Calculated properties

Formula; Symmetry; Method; Result; experimental value
K2(NO3)I; R32, #155; the Bethe-Salpeter equation for an X-ray absorption spectrum (on r2SCAN's bands); BSE-calculated cross-section σ at the first peak of the oxygen K-edge NEXAFS spectrum 2.437 Mb; -
calcite-type ScBO3; R-3c; r2SCAN, of the electrons alone, at long wavelengths; "double refraction 0.085; optical refractive index 1.905"; refractive index 1.78 (at 589 nm, least principal value, handbook value in mineralogists' notation)
TaSbAs; C2/m, #12; DFT (r2SCAN); formation energy from the elements -0.32 eV/atom; -
Sr2Ge2SeS3; P21; DFT (r2SCAN); computed smallest direct band-gap energy Eg,dir 1.87 eV; -
half-Heusler TiIrSb; -; r2SCAN+rVV10; formation energy from the elements -0.92 eV/atom; -
ScRhH3; Cmcm, #63; DFT-PBEsol; magnetization M 0.00 μ_B/atom; -
SnBr2; Pnma, #62; rev-vdW-DF2; atomic volume 30.6 Å3/atom; -
NaRaCoH6; F-43m, #216; hybrid DFT (HSE06); computed smallest direct band-gap energy Eg,dir 4.41 eV; -
(SCl2)2(I2); C2/m; rev-vdW-DF2; formation energy from the elements -0.16 eV/atom; -
LiZn2; I4_1/amd, #141; DFT (r2SCAN); "crystallographic density Dx 5.52 g/cm³; decomposition energy (negative if stable) 47 meV atom⁻¹; atomisation energy per atom 1.66 eV/atom; Fermi-level density of states 0.22 per eV per atom"; -
Cs2HgF4; I4/mmm, #139; DFT (r2SCAN); "electronic dielectric constant 2.56; lowest Γ-point optical vibrational wavenumber 49 cm-1; maximum zone-center phonon frequency with LO-TO splitting 383 cm-1"; -
SbSCl; Pnma, #62; DFT (r2SCAN); electron effective mass 0.65 m_e; -